With PBEsol, we obtain for ThAu₂ (P6/mmm, no. 191) a density of states within about 0.4 eV of the Fermi level of 0.663 states/eV per atom.

Calculations on the (0001) surface of LiMg₂ (P6₃/mmc, no. 194) (thickness t = 22.7 Å) with PBE yield a work function of 3.8 eV.

Calculations on the (100) surface of Li₂PbGeS₄ (I4̄2m, no. 121) (thickness t = 9.7 Å) with r2SCAN yield a surface energy of 0.5 J/m2.

With PBE, we obtain for a substitutional Ge impurity at the Sb site (GeSb) (6-fold site) in a sheet of Sb₂Se₃ (dopant: Ge, 4.17%) a net spin moment of the cell of 1 μB and a largest spin moment on one atom of 0.154 μB.

Calculations on ZnCdIn₄Se₈ (C2, no. 5) with PBEsol yield a density of 5.502 g/cm³, a mean distance to the nearest neighbour of 2.546 Å, a lattice constant a of 8.163 Å, a lattice constant b of 11.52 Å, a lattice constant c of 8.146 Å and a β of the conventional cell of 90.28 °.

With GFN1-xTB (tight binding), we obtain for Si2SnGe (P-4m2) a shear modulus (Hill average) of 29.39 GPa, a Young's modulus (Hill average) of 77.86 GPa, an energy of mixing from SiSn and SiGe in the F-43m structure of -130.0 meV/atom, a Poisson's ratio (Hill average) of 0.325, a longitudinal speed of sound in a polycrystal of 5.242 km/s and a transverse speed of sound in a polycrystal of 2.671 km/s.

With LDA, we obtain for the (112̄0) surface of TaNbC₂ (P6̄m2, no. 187) (thickness t = 7.3 Å) a surface energy of 2.7 J/m2.

With LDA, we obtain for PdPtGe₂ (Pmn2₁, no. 31) a density of states within about 0.4 eV of the Fermi level of 0.271 states/eV per atom and an energy of mixing from PtGe and PdGe in the Pnma structure of -12.64 meV/atom.

Calculations on the (010) surface of NbMnP (Pnma, no. 62) (thickness t = 3.6 Å) with PBE yield a surface energy of 2.4 J/m2.

Calculations on neutral interstitial F (Fᵢ) in GeSiO₄ (C222₁, no. 20) (pure-element reservoirs, 24-atom supercell) with vdW-DF-C09 (remark: doubtful: it includes the strain energy of another functional's geometry) yield a formation energy of 0.0 eV.

Calculations on BiSeI (Pnma, no. 62) with LDA yield a calculated band gap of 1.3 eV. As measured, it has an optical gap of 1.28 eV (optical absorption).

With PBEsol, we obtain for SnSi₂S₅O (P1, no. 1) a density of 2.971 g/cm³, a mean distance to the nearest neighbour of 2.003 Å, a lattice constant a of 5.471 Å, a lattice constant b of 5.983 Å, a lattice constant c of 6.733 Å and a mean distance from O to its nearest neighbour of 1.651 Å.

Calculations on Ti₃AlN₄ (P3m1, no. 156) with PET-OMAD-S (machine-learned potential) yield a volume of 12 Å³/atom.

With PBEsol, we obtain for the (112̄0) surface of CaPbS₂ (R3̄m, no. 166) (thickness t = 4.1 Å) an electron affinity of 2.4 eV.

With rSCAN, we obtain for the (001) surface of SiSn (Pmma) (12.2 Å film, hydrogen-capped) a calculated smallest direct gap of 0.521 eV.

Calculations on InGaPSb (R3m, no. 160) with PBE yield a lattice constant a of 4.286 Å, a lattice constant c of 21.43 Å, a density of 4.928 g/cm³, a mean distance to the nearest neighbour of 2.594 Å and a shortest distance between two atoms of 2.558 Å.

With PBE+D3, we obtain for SnSi2GeO8 (C2) a mean electron effective mass of 0.61 m_e.

With PET-OMat-S (machine-learned potential), we obtain for the neutral S vacancy (VS) (site 2 of 3) in TaMo₃S₆Te₂ (P6̄m2, no. 187) (pure-element reservoirs, 36-atom supercell) (remark: doubtful: it includes the strain energy of another functional's geometry) a formation energy of 3.0 eV.

Calculations on wurtzite GaN (P63mc) with MACE-MPA-0+D3(BJ) (machine-learned potential) yield a volume of 11 Å³/atom. Experimentally, it has a volume of 11.52 Å³/atom (diffraction).

Calculations on the (100) surface of ZrVP (Pnma) (6.6 Å film) with PBEsol yield a calculated band gap of 0.0 eV.

Calculations on Nb4NiSn (P4/mcc) with BLYP yield a volume of 19 Å³/atom.

With PBE, we obtain for the (010) surface of Pt5NiSi3 (Amm2) (5.6 Å film) (remark: doubtful: it includes the strain energy of another functional's geometry) a surface energy of 1.6 J/m2.

With PBEsol, we obtain for the (112̄0) surface of Ga₃AlP₂As₂ (R3m, no. 160) (thickness t = 9.8 Å) an electron affinity of 4.5 eV.

With AM05, we obtain for Hf₃Ti₂Ga₃ (P6₃/mcm, no. 193) (remark: doubtful: the average over energy may be far from the value at the Fermi level itself, and can even change the other way) a density of states within about 0.4 eV of the Fermi level of 0.880 states/eV per atom.

With PBE+D3(BJ), we obtain for an atomically thin sheet of IrBr₃ (C2/m, no. 12) (1-layer) an electron affinity of 3.9 eV.

With PET-OMat-S (machine-learned potential), we obtain for the (010) surface of TiTaAl₄ (Amm2, no. 38) (thickness t = 5.8 Å) a surface energy of 1.8 J/m2.

With AM05, we obtain for neutral Ga on the Cd site (GaCd) in spinel CdGa₂O₄ (pure-element reservoirs, 28-atom supercell) (remark: doubtful: it includes the strain energy of another functional's geometry) a formation energy of -0.5 eV.

Calculations on Si₂GeO₆ (C2, no. 5) with PBE yield a volume of 14 Å³/atom.

Calculations on the (110) surface of zinc-blende SiGe (F-43m) (3.9 Å film, hydrogen-capped) with HSE06@PBE yield a calculated band gap of 2.9 eV. Experimentally, Si0.5Ge0.5 (alloy, amorphous) has an optical gap of 1.45 eV (film, hydrogenated a-Si,Ge:H, about 50 at.% Ge, glow discharge, Tauc plot).

Calculations on Hf₇TiC₄N₄ (Pmm2, no. 25) with PBE yield a lattice constant a of 3.236 Å, a lattice constant b of 9.075 Å and a lattice constant c of 6.479 Å.

With r2SCAN, we obtain for a neutral N vacancy (6-fold site) in MgHf2N3I (P4/mmm) (28-atom cell) a mean outward shift of the defect site's first shell of neighbours of 0.085 Å and a largest shift of a host atom of 0.237 Å.

With MACE-MPA-0 (machine-learned potential), we obtain for a neutral H interstitial in wurtzite GaAs (P63mc) (36-atom cell, As-rich) a formation energy of 1.1 eV.